DFT (PBE) run on ordered Ge0.2Si0.8 (Cm), biaxial ε∥ = -0.5%, (100) plane finished: strain energy per atom = 0.635 meV/atom, direction-averaged in-plane stress σip (positive for tension) = -0.953 GPa
PET-OMAD-S (machine-learned potential) run on ZnSiN2 (R3m), -0.8% biaxial strain in the (0001) plane finished: strain energy per atom = 1.785 meV/atom, direction-averaged in-plane stress σip (positive for tension) = -3.361 GPa
PBE+D3(BJ) run on VSnSe4 (P2/m) finished: magnetic moment = 0.1 μB per atom
DFT (PBE) run on fluorite-type lutetium dihydride (Fm-3m), biaxial ε∥ = +0.5%, (111) plane finished: frequency of the lowest Γ-point optical mode (negative values denote imaginary frequencies) = 941.9 cm⁻¹
AM05 run on GaAlNAs (P3m1), +1.5% axial strain in the [0001] direction finished: density of electronic states g(E) within roughly 0.2 eV on either side of the Fermi level = 0.110 states/eV per atom
DFT (PBEsol) run on TlKMnF4 (I4mm) finished: hole eff. mass (directional harmonic avg.) = 1.156 m0, largest atomic spin magnetic moment = 4.433 μ_B
DFT (PBEsol) run on gallium selenide (GaSe), nanosheet (remark: without LO-TO splitting) finished: ω_max(Γ) = 306 cm⁻¹
HSE06@PBE run on K3CO3F (R-3c), biaxial ε∥ = +2%, (10-10) plane finished: calculated minimum vertical band gap = 5.520 eV
DFT (PBEsol) run on Ti4NiP (P4/mcc), biaxial ε∥ = +1.5%, (100) plane finished: V/N = 15 Å³ per atom
PET-OMat-S (machine-learned potential) run on orthorhombic PdSn finished: V/N = 20 Å³ per atom; vs measured: volume 18.74 Å³/atom (diffraction)
DFT (PBE) run on TiMoN2 (P-3m1), in the unit cell of ZrMoN2 (remark: doubtful) finished: density of electronic states g(E) within roughly 0.2 eV on either side of the Fermi level = 0.338 states/eV per atom
rev-vdW-DF2 run on La2FeAlO6 (Pmmm) finished: density of electronic states g(E) within roughly 0.2 eV on either side of the Fermi level = 0.278 states/eV per atom, spin polarization around the Fermi energy = -60.14 %
MACE-MPA-0 (machine-learned potential) run on Ag2GeO2 (C2/c), +2% axial strain in the [001] direction finished: strain energy per atom = 1.853 meV/atom, stress along the uniaxial loading direction (positive for tension) = 1.742 GPa
PET-OMat-S (machine-learned potential) run on Co3Au3Sn2 (R3m), at 6 GPa finished: V/N = 17 Å³ per atom
DFT (PBE) run on TiWNi2Si4 (P2/m) finished: ΔEf = -0.3 eV atom⁻¹
r2SCAN+D4 run on LiAuClI (Pmm2) (remark: doubtful) finished: hole eff. mass (directional harmonic avg.) = 0.519 m0
r2SCAN meta-GGA run on LiAlHf2O6 (Pmm2), in the unit cell of LiAlTi2O6 finished: electron band mass = 0.53 m0
DFT (PBEsol) run on Li4OI2, sheet, +2.25% biaxial strain in its plane finished: strain energy per atom = 3.623 meV/atom, mean normal membrane stress (tension positive) = 1.212 N/m
r2SCAN meta-GGA run on ordered Ga0.2Al0.8P (Imm2), -1% axial strain in the [010] direction finished: V/N = 20 Å³ per atom
rev-vdW-DF2 run on bismuth(III) oxide (Bi2O3) (Fd-3m), +1% (111) biaxial strain, out-of-plane dimension fixed finished: strain energy per atom = 0.531 meV/atom, direction-averaged in-plane stress σip (positive for tension) = 0.818 GPa
PET-OMat-S+D3(BJ) (machine-learned potential) run on Si2N2O (Cmc21) finished: V/N = 12 Å³ per atom; vs measured: volume 11.76 Å³/atom (diffraction)
DFT (PBEsol) run on rubidium chloride (RbCl) (Pm-3m), biaxial ε∥ = -0.5%, (110) plane finished: static dielectric constant ε0 = 8; vs measured: unstrained RbCl (Fm-3m): static permittivity 4.91 (single crystal, 298 K)
PET-OMAD-S (machine-learned potential) run on ScInAlN3 (I4mm) finished: V/N = 11 Å³ per atom
rSCAN run on CdBr2, sheet finished: calculated minimum vertical band gap = 3.917 eV